formula, symmetry, system, functional, remark, result, experimental value
HfGeO4, I41/a, Cr on the Ge site (Cr_{Ge}), "the study of a defect (r²SCAN, along one configuration coordinate)", -, defect emission linewidth (FWHM) at T = 300 K 0.73 eV; Huang–Rhys parameter S of the defect center 17.0, -
UNi4In, F-43m, -, r2SCAN, the magnetic order is undecided, magnetic moment per atom 0.00 μ_B/atom, -
SrFeTeO6, C2, -, HSE06, -, E_form -1.65 eV per atom, -
Na4PbO4(110) surface, P-1, -, r2SCAN, -, surface formation energy 0.55 J/m2, -
K2MgWO2(PO4)2, P1, -, r2SCAN, -, calculated bandgap energy 3.57 eV, -
Tb2FeSi2, C2/m, -, r2SCAN, -, average volume per atom 19.6 Å³/atom, volume 19.24 Å³/atom (diffraction)
Ti2NiAl3, P63/mmc, neutral Ti vacancy (V_{Ti}), r2SCAN, -, change in net magnetic moment per vacancy -2.26 μB, -
Cd2Ge2AsP3, C2, Sn on As's site, "r²SCAN, against HSE06's band edges", -, "position of the defect's donor level below E_CBM 1.24 eV; acceptor charge transition level referenced to the VBM 0.71 eV; deepest defect transition level, from the nearer of the VBM and CBM 0.63 eV", -
rock-salt ZrN, -, -, PBEsol, -, crystallographic density Dx 7.41 g/cm³; DOS at the Fermi level 0.33 per eV per atom, density 7.1 g/cm³
LiCN, Pnma, -, r2SCAN, -, magnetic moment per atom 0.00 μ_B/atom, -
WIr7, Fm-3m, -, r2SCAN, -, E_form -0.15 eV per atom, -
SrSi2O5, Cmce, -, HSE06, -, calculated Eg (direct) 6.23 eV, -